DFT results

## SrSiO3 (strontium metasilicate) in Pm-3m, No. 221
r2SCAN+rVV10 results
bulk modulus: 234 GPa
measured: bulk modulus 211 GPa (diamond-anvil cell P-V data)

## Co (cobalt metal) in Im-3m, No. 229
r2SCAN results
bulk modulus: 209 GPa
measured: Co (hcp, P63/mmc): bulk modulus 190 GPa (polycrystal)

## Zr6AuBi2 in P-62m, No. 189
r2SCAN results
bulk modulus: 114 GPa

## Rb2NiAs2 in Cmcm, No. 63
r2SCAN results
bulk modulus: 22 GPa

## CdAlSbSe in Pca21, No. 29
r2SCAN+rVV10 results
bulk modulus: 52 GPa

## LaGaSn in P3m1
r2SCAN+rVV10 results
bulk modulus: 64 GPa

## VO (vanadium(II) oxide) in Pmmn, No. 59
r2SCAN+U+rVV10 results
bulk modulus: 185 GPa

## ScTiNi2Sn2 in R3m, No. 160
r2SCAN+rVV10 results
bulk modulus: 122 GPa

## LaNi4Cu in P-6m2, No. 187
r2SCAN results
bulk modulus: 141 GPa

## Sn4SI6 in C2/m, No. 12
r2SCAN+rVV10 results
bulk modulus: 20 GPa

## La5Bi3 in P63/mcm, No. 193
PBEsol results
bulk modulus: 55 GPa

## PtZn15Sn16Sb16P16 in P1, No. 1
r2SCAN+rVV10 results
bulk modulus: 62 GPa

## Zr3TlC2 in P63/mmc, No. 194
r2SCAN results
bulk modulus: 146 GPa

## PtSe in P42/mmc
r2SCAN results
bulk modulus: 118 GPa

## Ti3B3N in Cmcm, No. 63
r2SCAN results
bulk modulus: 249 GPa

## Sr9Ni7O21 in R-3c, No. 167
r2SCAN+U results
bulk modulus: 117 GPa